First-principles data

compound & symmetry & system & functional & remark & result & measured \\
\hline
CuAl & Pm-3m & on the lattice of NiAl & MS2 & - & average DOS within approximately ±0.2 eV of the Fermi level 0.267 states/eV per atom; Fermi velocity averaged over the Fermi surface 8.787 10⁵ m/s & - \\
ZnMgO$_{2}$ & R3m, no. 160 & +1.5% biaxial strain in the (0001) plane & DFT-PBEsol & without LO-TO splitting & highest Γ-point phonon frequency 532 1/cm & - \\
Ru$_{2}$Pt & P-3m1, no. 164 & - & DFT-r2SCAN & - & volume per atom 14.1 Å^3/atom & - \\
PdAuInSb & P3m1, no. 156 & - & DFT-r2SCAN & - & average DOS within approximately ±0.2 eV of the Fermi level 0.337 states/eV per atom; Fermi velocity averaged over the Fermi surface 8.859 10⁵ m/s & - \\
O1-TiLiS$_{2}$ & - & +1.6% biaxial strain in the (11-20) plane, other dimensions held & DFT-PBEsol & - & bulk resistivity at room temperature 89.5 uOhm cm & - \\
K2NiF4-type MgK$_{2}$F$_{4}$ & - & - & DFT-PBEsol & - & ΔH$_{f}$ -3.16 eV atom⁻¹ & - \\
B2 AgCd & - & - & LAK & - & incompressibility 60 GPa & - \\
InBN$_{2}$ & P-4m2, no. 115 & -3% biaxial strain in the (001) plane & DFT-PBEsol & - & strain energy per atom 22.21 meV per atom; average in-plane stress (tensile positive) -12.35 GPa & - \\
antifluorite Na$_{2}$O & - & at 15 GPa & PET-OMAD-S (machine-learned potential) & - & volume per atom 11.6 Å^3/atom & Na2O (Fm-3m) at ambient pressure: volume = 14.25 Å³/atom (diffraction) \\
CdPdF$_{6}$ & R-3, no. 148 & - & PET-OMAD-S (machine-learned potential) & - & elastic constant C$_{44}$ 29.68 GPa; ν$_{VRH}$ 0.260; longitudinal acoustic velocity (polycrystalline average) 3.145 km s⁻¹; transverse elastic wave velocity in the polycrystal 1.791 km s⁻¹; θ$_{D}$ from elastic constants 247.7 K & - \\
rocksalt SnS & - & - & DFT-r2SCAN & - & ΔH$_{f}$ -0.40 eV atom⁻¹ & SnS (Pnma): formation enthalpy = -100 kJ/mol (298 K) \\
NiAs-type ScTe & - & +1.2% uniaxial strain along [0001] & DFT-PBEsol & - & bulk resistivity at room temperature 49.0 uOhm cm & - \\
niccolite (NiAs) & - & -1% biaxial strain in the (0001) plane & DFT-r2SCAN & doubtful & Fermi velocity averaged over the Fermi surface 6.105 10⁵ m/s & - \\
fluorite-type NiSi$_{2}$ & - & at 6 GPa & DFT (LDA) & - & volume per atom 12.4 Å^3/atom & NiSi2 (Fm-3m) at ambient pressure: volume = 13.17 Å³/atom (diffraction) \\
antifluorite Na$_{2}$S & Fm-3m, no. 225 & - & GW (G0W0 from PBE) & - & theoretical electronic band gap 4.23 eV & - \\
AlB$_{3}$As$_{4}$ & P-43m, no. 215 & - & PET-OMAD-S (machine-learned potential) & - & ΔE$_{mix}$ vs. F-43m AlAs and F-43m BAs 205.3 meV per atom & - \\
VH$_{2}$ & Fm-3m, no. 225 & on the lattice of NbH2 & DFT-PBEsol & - & average DOS within approximately ±0.2 eV of the Fermi level 0.652 states/eV per atom; Fermi velocity averaged over the Fermi surface 2.659 10⁵ m/s; maximum local spin moment 0.000 μB & - \\
rock-salt CsF & Fm-3m & - & DFT-r2SCAN & - & harmonic mean of the directional hole effective masses 1.966 mₑ & - \\
ZrHfN$_{2}$ & P-6m2, no. 187 & - & DFT-PBEsol & doubtful & phonon-limited electrical resistivity ρ$_{c}$ at room temperature 7.737 uOhm cm; dimensionless electron–phonon coupling λ$_{el}$-ph 0.345 & - \\
GaCuAg & P3m1, no. 156 & - & DFT-r2SCAN & - & ΔH$_{f}$ 0.07 eV atom⁻¹ & - \\
AuLuGe & P6$_{3}$mc, no. 186 & - & DFT-PBEsol & doubtful & bulk resistivity at room temperature 69.6 uOhm cm & resistivity = 90 μΩ cm (polycrystal, 300 K) \\
PbHg$_{3}$F$_{8}$ & Pm-3m, no. 221 & - & DFT (LDA) & doubtful: the cell and its end members may not have kept one structure & ΔE$_{mix}$ vs. Fm-3m PbF$_{2}$ and Fm-3m HgF$_{2}$ -11.83 meV per atom & - \\
wurtzite AlN & P63mc & - & DFT-PBEsol & - & ΔH$_{f}$ -1.50 eV atom⁻¹ & formation enthalpy = -318 kJ/mol (298 K, Kubaschewski thermochemical tables) \\
full-Heusler AlRu$_{2}$Ti & - & - & optB88-vdW & - & ΔH$_{f}$ -0.76 eV atom⁻¹ & - \\
rutile SnO2 & P42/mnm & started as rutile & rigid-ion Morse (force field) & - & volume per atom 12.0 Å^3/atom & volume = 11.92 Å³/atom (diffraction) \\
Sr$_{2}$PI & R-3m, no. 166 & - & PET-OMAD-S (machine-learned potential) & - & volume per atom 33.3 Å^3/atom & - \\
delta-SnAu & P6$_{3}$/mmc, no. 194 & -0.8% biaxial strain in the (11-20) plane & DFT-r2SCAN & - & average DOS within approximately ±0.2 eV of the Fermi level 0.313 states/eV per atom; Fermi velocity averaged over the Fermi surface 11.98 10⁵ m/s; polarization-averaged intraband plasma energy 7.459 eV; direction-averaged resistivity scaling figure of merit (ρ$_{0λ}$) 11.12 10⁻¹⁶ Ω m²; strain energy per atom 1.131 meV per atom; average in-plane stress (tensile positive) -1.049 GPa & - \\
IrCu$_{2}$Nb & P4/mmm, no. 123 & - & DFT-r2SCAN & - & volume per atom 14.0 Å^3/atom & - \\
Cd$_{2}$STe & P-4m2, no. 115 & - & DFT-HSE06 & - & theoretical minimum direct band gap 1.386 eV & - \\
β1-AlCu$_{3}$ & Fm-3m, no. 225 & +0.8% biaxial strain in the (001) plane & DFT-PBE & - & average DOS within approximately ±0.2 eV of the Fermi level 0.263 states/eV per atom; Fermi velocity averaged over the Fermi surface 11.92 10⁵ m/s & - \\
Al$_{2}$WTi$_{3}$C$_{2}$ & P3m1, no. 156 & - & PET-MAD-S 1.6 (machine-learned potential) & - & polycrystalline shear modulus in the Voigt-Reuss-Hill approximation 116.7 GPa; Hill-averaged Young's modulus 277.0 GPa; elastic constant C$_{11}$ 291.6 GPa; elastic constant C$_{12}$ 58.56 GPa; elastic constant C$_{13}$ 87.20 GPa; elastic constant C$_{33}$ 280.0 GPa & - \\
zincblende CdTe & - & +2.4% biaxial strain in the (001) plane, other dimensions held & PBE+D3(BJ)+SOC & doubtful: the gap is so narrow that the bands may be inverted & electron effective mass 0.04 mₑ & unstrained CdTe (zincblende, F-43m): electron mass = 0.1 m_e \\